First-principles data

We ran HISS on V2CuAl (P4/mmm) and found that its bulk modulus B0 is 174 GPa. We ran r²SCAN on IrNiCu (I4mm) (at 7.5 GPa) and found that its a-axis length is 2.607 Å, its lattice constant c is 10.45 Å, its volumetric mass density is 14.70 g/cm3, its mean nearest-neighbour distance is 2.490 Å, its minimum distance from Cu to its nearest neighbors is 2.479 Å and its distance from Cu to its farthest first-shell neighbor is 2.619 Å. When GdSF (P4/nmm) is calculated with B3LYP, the magnetization M is 2.33 μB/atom. When ordered RbAuSe0.75S0.25 (Imm2) is calculated with r²SCAN, the volumetric mass density is 6.000 g/cm3, the mean nearest-neighbour distance is 2.744 Å, the a-axis length is 6.788 Å, the cell length b is 13.70 Å, the lattice constant c is 8.324 Å and the average distance from Se to its 2 nearest neighbors is 2.436 Å. We ran HSE on Sc4PdHg (P4/mmm) and found that its calculated band gap Eg is 0.00 eV. When Sr3ZnO4 (Cmmm) is calculated with MACE-MPA-0 (machine-learned potential), the lowest zone-center optical phonon frequency (negative if imaginary) is -91.70 cm^-1. When Heusler NbNi2Ga (Fm-3m) is calculated with HSE, the volume per atom is 13.0 Å³ per atom. We ran MACE-MPA-0 (machine-learned potential) on Ag2PbBr4 (C2/m) and found that its formation energy is -0.74 eV atom⁻¹. We ran PBEsol+DMFT on HfMoB2 (Amm2) and found that its calculated band gap Eg is 0.00 eV. We ran LDA on ordered Si0.125Ge0.875 (P-4m2) and found that its calculated band gap Eg is 0.34 eV. When zirconia (ZrO2) (C2/m) is calculated with HSE, the volume per atom is 14.8 Å³ per atom. In the lab, ZrO2 (P21/c) shows a volume of 11.70 Å³/atom (diffraction). We ran MVS on ScRu2RhB2 (Cmmm) and found that its N(E) within ~0.2 eV of EF is 0.552 states/eV per atom. When LaRh2B2O (I4/mmm) (+3% shear strain between [110] and [001]) is calculated with PBEsol+DMFT, the largest long-lived d-shell local moment in the paramagnetic state is 0.000 μ_B, the instantaneous d-shell moment (maximum over sites) is 1.242 μ_B and the quasi-particle mass in units of the bare band mass is 1.026. We ran PET-MAD-S 1.6 (machine-learned potential) on ZrAlB4 (Pmma) (superlattice, 2/2 stacking) and found that its Voigt–Reuss–Hill shear modulus is 127.7 GPa, its polycrystalline Young's modulus (Hill) is 307.2 GPa, its polycrystalline Poisson's ratio ν (Hill average) is 0.203, its longitudinal sound speed in the polycrystalline material is 8.621 km s⁻¹, its polycrystalline transverse sound velocity is 5.261 km s⁻¹ and its θD^el is 811.4 K. When Ruddlesden-Popper Ba2SnO4 (I4/mmm) (+4.5% uniaxial strain along [100]) is calculated with G0W0+BSE, the binding energy of the first direct exciton is 0.521 eV, the optical gap (lowest bright exciton) is 4.666 eV and the index of refraction at 589 nm (excitons included) is 2.021. We ran GGA-PBEsol on HfSn2GeO8 (Immm) and found that its calculated smallest direct gap is 1.444 eV. When PbSi6C (P3m1) is calculated with PET-OMat-S (machine-learned potential) (remark: without LO-TO splitting), the highest-frequency Γ mode without LO–TO splitting is 642 cm^-1. When LaAgSi (I-4m2) is calculated with GGA-PBEsol (remark: without LO-TO splitting), the highest-frequency Γ mode without LO–TO splitting is 375 cm^-1. We ran r²SCAN on Ba4AsCl5 (Immm) and found that its ω_max(Γ) of the simulation cell is 186.2 cm^-1. When Sr3TiSn2O9 (P-3m1) is calculated with SevenNet-l3i5 (machine-learned potential), the ω_max(Γ) of the simulation cell is 786.1 cm^-1. We ran HSE on LaLuCo2Si2 (Imma) (+1.2% uniaxial strain along [100]) (remark: doubtful) and found that its calculated band gap Eg is 0.25 eV. When PdFeOTe (P4/nmm) (at 4.5 GPa) is calculated with mBEEF (remark: doubtful: it relaxed to a cell whose proportions differ from the given one's by over 8%), the N(E) within ~0.2 eV of EF is 0.444 states/eV per atom, the near-EF spin polarization is -34.74 % and the largest single-site spin moment (m_max) is 3.826 μ_B. We ran rVV10 on TaNi6Sn (P4/mmm) and found that its formation energy is -0.25 eV atom⁻¹. When Ti4NbCu3 (P4/mmm) is calculated with HSE (remark: doubtful), the volume per atom is 15.4 Å³ per atom.